In6TeSSe4 (Cm, no. 8), -1.2% biaxial strain in the (001) plane by optB88-vdW => calculated smallest direct gap 0.896 eV
aluminum nitride, +1.6% uniaxial strain along [0001], other dimensions held by GW (G0W0@PBE) => calculated smallest direct gap 5.442 eV [experiment: unstrained AlN (adamantine, P63mc): band gap 6.2 eV (300 K)]
PbGe2Se3 (P-3m1), on the lattice of PbSn2Se3 by DFT-PBE => calculated smallest direct gap 0.424 eV
AlBN2 (Pmc21, no. 26), +3% uniaxial strain along [100], other dimensions held by HSE06@PBE => calculated smallest direct gap 5.770 eV
cubic gallium nitride, +1.5% uniaxial strain along [111], other dimensions held by PBE0@PBE => calculated smallest direct gap 3.496 eV [experiment: unstrained GaN (zincblende, F-43m): band gap 3.3 eV (low temperature)]
TiSiO4 (R-3m) by DFT-PBEsol => calculated smallest direct gap 3.761 eV
LiSbCr4O8 (Imm2, no. 44) by DFT-HSE06 => calculated smallest direct gap 2.825 eV, largest spin moment on one atom 2.872 μB
HfSnS2Se2 (P3m1, no. 156) by GW (G0W0@PBE) => calculated smallest direct gap 1.499 eV
ordered In1.5Ga0.5O3 (R3, no. 146), -1.2% uniaxial strain along [0001] by HSE06@PBE => calculated smallest direct gap 2.803 eV
Cs2LiLuCl6 (R-3m, no. 166) by HSE06@PBE => calculated smallest direct gap 6.809 eV
InAl2Sb3 (P3m1, no. 156) by HSE06@PBE => calculated smallest direct gap 1.370 eV
ordered CaTe0.5Se0.5 (P4/nmm, no. 129) by DFT-HSE06 => calculated smallest direct gap 2.272 eV
ScSb3Se2Te4, two-dimensional crystal, +2.4% uniaxial strain in its plane, at right angles to a shortest lattice vector by DFT-PBE => calculated smallest direct gap 0.883 eV
PbSiP2 (R3m, no. 160), +1.6% biaxial strain in the (0001) plane by DFT (LDA) => calculated smallest direct gap 0.607 eV
In4AlBN6 (P3m1) by HSE06@PBE => calculated smallest direct gap 1.073 eV
Pb2BiTaO6 (I4/m, no. 87) by DFT-PBE => calculated smallest direct gap 1.942 eV
TiGe3O8 (Cmmm) by DFT-PBEsol => calculated smallest direct gap 1.812 eV
tungsten disulfide, two-dimensional crystal, +1% uniaxial strain along a shortest lattice vector, other dimensions held by DFT-PBE => calculated smallest direct gap 1.788 eV
ordered WS1.5Te0.5 (P3m1, no. 156), -3.6% uniaxial strain along [1-100] by DFT-HSE06 => calculated smallest direct gap 1.744 eV
BiInGa2O6 (R3, no. 146), +3.6% shear strain between [1-100] and [0001] by PBE0@PBE => calculated smallest direct gap 4.298 eV
ordered AlAs0.5Sb0.5 (P3m1, no. 156), +1% biaxial strain in the (0001) plane by HSE06@PBE => calculated smallest direct gap 0.844 eV
ordered Mg0.5Zn0.5O (P4/mmm, no. 123) by HSE06@PBE => calculated smallest direct gap 4.553 eV [experiment: Mg0.5Zn0.5O (alloy, P63mc): band gap 4.5 eV (film)]
ordered In2Si0.5Ge1.5O7 (R-3m, no. 166), -1% uniaxial strain along [1-100] by DFT-r2SCAN => calculated smallest direct gap 1.776 eV
Mg2ZnO3 (Pmmm, no. 47), at 6 GPa by PBE+D3(BJ) => calculated smallest direct gap 2.896 eV
ScLaAl2O6 (P-3m1, no. 164) by DFT-PBE => calculated smallest direct gap 3.885 eV
hafnium germanate (R-3m, no. 166), on the lattice of HfZrO4 by DFT-HSE06 => calculated smallest direct gap 2.914 eV
Pb3F5I (Cmc21, no. 36) by HSE06@PBE => calculated smallest direct gap 4.412 eV
ordered In0.5Ga0.5S0.5Se0.5 (P-6m2, no. 187), -2% uniaxial strain along [1-100] by HSE06@PBE => calculated smallest direct gap 1.458 eV
Ba3ZrSn2O9 (P4/mmm), -1.2% biaxial strain in the (001) plane by PBE0@PBE => calculated smallest direct gap 3.966 eV
LaHfNO2 (Pmma, no. 51), at 3 GPa by PBE0@PBE => calculated smallest direct gap 3.195 eV [experiment: LaHfNO2 (Pnma) at ambient pressure: band gap 3.35 eV]
ferroelectric sodium nitrite, +0.8% uniaxial strain along [010] by DFT-r2SCAN => calculated smallest direct gap 3.037 eV [experiment: unstrained NaNO2 (Imm2): optical gap 3.14 eV (293 K)]
GeSiO4 (F-43m), on the lattice of ZrSiO4 by DFT-PBE => calculated smallest direct gap 1.215 eV